Computed values

## La2Ge2Se (R-3m)
LDA results
remark: without LO-TO splitting
top zone-centre optical mode: 198 cm-1

## zinc-blende SiGe (F-43m)
PBEsol results
remark: without LO-TO splitting
top zone-centre optical mode: 406 cm-1
observed: Si0.5Ge0.5 (diamond-type random alloy, Fd-3m): highest zone-centre phonon = 490 cm⁻¹ (film, 300 K, Raman scattering)

## PtAgCu2 (P2/m)
PBEsol results
remark: without LO-TO splitting
top zone-centre optical mode: 243 cm-1

## tetragonal barium iron sulfide Ba3Fe2S6 (I4/mmm)
r2SCAN results
remark: not the ground state; without LO-TO splitting
top zone-centre optical mode: 369 cm-1

## RePd8 (I4/mmm)
PBEsol results
remark: without LO-TO splitting
top zone-centre optical mode: 223 cm-1

## orthorhombic Ti-Cr compound Ti2Cr (Cmcm), at 4 GPa
r2SCAN results
remark: without LO-TO splitting
top zone-centre optical mode: 286 cm-1

## KRbAuBr3F (Pm)
PBEsol results
remark: without LO-TO splitting
top zone-centre optical mode: 277 cm-1

## orthorhombic cadmium mercury zinc telluride Cd2Hg2ZnTe5 (Imm2)
PBEsol results
remark: without LO-TO splitting
top zone-centre optical mode: 173 cm-1

## cubic Sc-Cu-Cd compound ScCu4Cd (F-43m), +1.2% biaxial strain in the (110) plane
r2SCAN results
remark: without LO-TO splitting
top zone-centre optical mode: 295 cm-1

## monoclinic In4Al2AsPSb4 (C2), at 3 GPa
HSE06 results
remark: without LO-TO splitting
top zone-centre optical mode: 371 cm-1

## cubic Zr-Pd-Ga compound ZrPd2Ga (Fm-3m)
HSE06 results
remark: without LO-TO splitting
top zone-centre optical mode: 182 cm-1

## CoB (Pnma), -0.8% biaxial strain in the (001) plane
r2SCAN results
remark: without LO-TO splitting
top zone-centre optical mode: 755 cm-1

## cubic nickel lead oxide Ni2PbO4 (Fd-3m)
HSE12 results
remark: without LO-TO splitting
top zone-centre optical mode: 669 cm-1

## hexagonal Ca4N2ClI (P-6m2)
PET-OMat-S (machine-learned potential) results
remark: without LO-TO splitting
top zone-centre optical mode: 471 cm-1

## Zr2CoNi (P21/m), +1% biaxial strain in the (001) plane, other dimensions held
MACE-MPA-0 (machine-learned potential) results
remark: without LO-TO splitting
top zone-centre optical mode: 180 cm-1

## tetragonal Au-Pd-In compound AuPd2In (I4/mmm)
PBEsol results
remark: without LO-TO splitting
top zone-centre optical mode: 186 cm-1

## tetragonal silica (I-42d), +2% uniaxial strain along [110]
r2SCAN results
remark: without LO-TO splitting
top zone-centre optical mode: 1138 cm-1
observed: unstrained SiO2 (P42/mnm): highest zone-centre phonon = 966.2 cm⁻¹ (Raman)

## CsRbLi2Se2 (P4mm)
r²SCAN+D3(BJ)-ATM results
remark: without LO-TO splitting
top zone-centre optical mode: 359 cm-1

## Hf3ZrPd2 (P4mm)
PBEsol results
remark: without LO-TO splitting
top zone-centre optical mode: 202 cm-1

## KNa2InCl6 (R-3)
r2SCAN results
remark: without LO-TO splitting
top zone-centre optical mode: 277 cm-1

## tetragonal lanthanum gallium oxide La4Ga2O (I4/mmm)
SevenNet-0 (machine-learned potential) results
remark: without LO-TO splitting
top zone-centre optical mode: 209 cm-1

## B20 nickel monosilicide, +2.4% uniaxial strain along [001]
vdW-DF2 results
remark: without LO-TO splitting
top zone-centre optical mode: 316 cm-1
observed: NiSi (Pnma): highest zone-centre phonon = 398 cm⁻¹ (film, Raman scattering at room temperature)

## tetragonal Mg-La-Pd compound Mg2La2Pd (I4/mmm)
PET-OMAD-S (machine-learned potential) results
remark: without LO-TO splitting
top zone-centre optical mode: 209 cm-1

## rhombohedral Ge4SnSSe4 (R3m)
PBEsol results
remark: without LO-TO splitting
top zone-centre optical mode: 229 cm-1

## cubic Mg-Ti-Pt-Ir compound MgTiPtIr (F-43m)
PET-OMat-S (machine-learned potential) results
remark: without LO-TO splitting
top zone-centre optical mode: 316 cm-1

## tetragonal Ni-Au-Zn compound NiAu2Zn (P4/mmm)
PBEsol results
remark: without LO-TO splitting
top zone-centre optical mode: 206 cm-1

## monoclinic niobium diphosphide (C2/m)
BLYP results
remark: without LO-TO splitting
top zone-centre optical mode: 407 cm-1

## hexagonal calcium magnesium germanide CaMgGe (P63/mmc)
HISS results
remark: without LO-TO splitting
top zone-centre optical mode: 311 cm-1

## trigonal RbPtO6Cl (P312)
SevenNet-0 (machine-learned potential) results
remark: without LO-TO splitting
top zone-centre optical mode: 690 cm-1

## YPd3P (I4mm)
PET-OMAD-S (machine-learned potential) results
remark: without LO-TO splitting
top zone-centre optical mode: 422 cm-1

## tetragonal magnesium yttrium scandium carbide MgY2ScC (P4/mmm)
HSE06 results
remark: without LO-TO splitting
top zone-centre optical mode: 397 cm-1

## full-Heusler MnCo2Ge, -0.8% uniaxial strain along [111]
r2SCAN results
remark: without LO-TO splitting
top zone-centre optical mode: 291 cm-1